Simulation summary

At the r2SCAN+rVV10 level, CsLuO₂ (space group No. 194) shows an average volume per atom of 17.4 Å3/atom.

According to PBE, BaPt₂(111) surface (space group No. 227) has a work function of 2.44 eV.

At the r²SCAN level, Be(NH₂)₂ (space group No. 122) shows a net magnetic moment μ of 0.00 μB/atom.

At the an estimate of Eu²⁺'s light (r2SCAN+U ΔSCF and a learned potential's force constants) level, KSrP (space group Pnma) shows a predicted Stokes shift ΔS for Eu²⁺ of 0.28 eV and an est. emission FWHM (Eu²⁺, 300 K) of 207 meV.

At the r²SCAN level, RbCuH₂ (space group No. 166) shows a formation enthalpy of -0.01 eV atom⁻¹.

According to r²SCAN, NaInGe2O6 (space group C2/c) has a mass per unit volume of 5.01 g/cm^3, an E_compound − E_competing phases of -18 meV per atom and a cohesive energy Ec of 4.74 eV atom⁻¹.

According to r2SCAN+rVV10, ScOF (space group No. 29) has a STH binding energy of 0.76 eV, a self-trapped hole (STH) level above Ev of 2.10 eV and a hole polaron hopping barrier of 0.00 eV.

At the r²SCAN level, Mo3Ge4Si2 (space group Pnma) shows a formation enthalpy of -0.26 eV atom⁻¹.

According to r²SCAN, Ni₃ZnB₂ (space group No. 12) has a formation enthalpy of -0.29 eV atom⁻¹.

According to r2SCAN+U, BiCo₃O₆ (space group No. 1) has a largest atomic magnetic moment of 2.91 μ_B, a μ_0M_s of 0.42 T and an E(lowest non-FM order) − E(FM) of -42 meV per magnetic atom.

At the r2SCAN+rVV10 level, rock-salt LaSb shows an average volume per atom of 34.8 Å3/atom. Measurements on LaSb (Fm-3m) find a volume of 34.35 Å³/atom (diffraction).

According to r²SCAN, AcPd2Ge2 (space group I4/mmm) has a mass per unit volume of 9.47 g/cm^3, an E_compound − E_competing phases of -40 meV per atom, a cohesive energy Ec of 4.74 eV atom⁻¹ and an electronic density of states at the Fermi level N(EF) of 0.52 per eV per atom.

At the HSE06 level, vacancy (CN = 4 site) neighboring La (HfO₂ host, Δμ(O) = −2.4 eV) (remark: Fermi level 2 eV below the conduction edge) shows an energy cost of forming the defect of 4.33 eV.

At the r²SCAN level, ScPd₂Bi (space group No. 225) shows a net magnetic moment μ of 0.00 μB/atom.

According to VASP (PBEsol with hybrid band edges), Si, doped with 10^20.4 cm⁻³ B, grown at 400 °C has a log10 p (cm^-3) of 20.30, an acceptor ionization energy of 0.0274 eV and a supersaturation of the dopant of 0.852 eV.

According to PBEsol, LaCuBi₂ (space group No. 129) has an average volume per atom of 25.7 Å3/atom.

At the r²SCAN level, Na₂Be₂O₃ (space group No. 14) shows a mass per unit volume of 2.98 g/cm^3, an E_compound − E_competing phases of 16 meV per atom and a cohesive energy Ec of 4.93 eV atom⁻¹.

At the r²SCAN level, CdAs₂O₆ (space group No. 162) shows an average volume per atom of 11.1 Å3/atom. In the lab, CdAs2O6 (P-31m) shows a volume of 10.91 Å³/atom (293 K, diffraction).

At the r²SCAN level, La₃WO₆(BO₃) (space group No. 173) shows an average volume per atom of 13.6 Å3/atom. Experimentally, it has a volume of 13.25 Å³/atom (diffraction).

According to r²SCAN, Y₃Ni₂B₂N₃ (space group No. 139) has a net magnetic moment μ of 0.00 μB/atom.

According to band alignment in G0W0 (on r2SCAN's bands), the (100) surface of InSbO4 (space group I41md) has an E_vac − E_VBM at the G0W0 level of 9.18 eV and a G0W0 electron affinity of the most stable surface of 6.48 eV.

At the HSE06 level, Na₃TlI₄ (space group No. 221) shows a calculated electronic band gap of 2.48 eV.

At the r²SCAN level, RbGdO₂ (space group No. 166) shows an average volume per atom of 17.7 Å3/atom. Experiment gives it a volume of 17.79 Å³/atom (diffraction).

According to DD-RSH-CAM with spin-orbit coupling, Pb₂ZnTeO₆ (space group No. 148) has a calculated electronic band gap of 3.55 eV.

At the r2SCAN+rVV10 level, TlPb₂O₂Br₃ (space group No. 12) shows a calculated electronic band gap of 2.05 eV.

At the r2SCAN+rVV10 level, BaRuO₅ (space group No. 155) shows a net magnetic moment μ of 0.00 μB/atom.

According to r²SCAN, GdZrP (space group No. 139) has a mass per unit volume of 7.25 g/cm^3, an E_compound − E_competing phases of 39 meV per atom, a cohesive energy Ec of 5.54 eV atom⁻¹ and an electronic density of states at the Fermi level N(EF) of 0.48 per eV per atom.

At the r2SCAN+rVV10 level, RbPbBr₃ (space group No. 62) shows a formation enthalpy of -1.44 eV atom⁻¹.

According to LDA, K₃Na₃La₄O₉ (space group No. 160) has an average volume per atom of 16.2 Å3/atom.

At the r2SCAN+rVV10 level, TlPO₄ (space group No. 63) shows a mass per unit volume of 6.44 g/cm^3, an E_compound − E_competing phases of -34 meV per atom and a cohesive energy Ec of 4.69 eV atom⁻¹.

At the r²SCAN level, MgTaN2 (space group R-3m) shows a mass per unit volume of 9.34 g/cm^3, an E_compound − E_competing phases of 95 meV per atom, a cohesive energy Ec of 6.08 eV atom⁻¹ and an electronic density of states at the Fermi level N(EF) of 0.25 per eV per atom.

At the LDA against the same structure level, LaNiIn (space group No. 189) (compare: structure) shows a relative energy ΔE_LDA with respect to the trial's reported lower-energy structure of 31 meV per atom.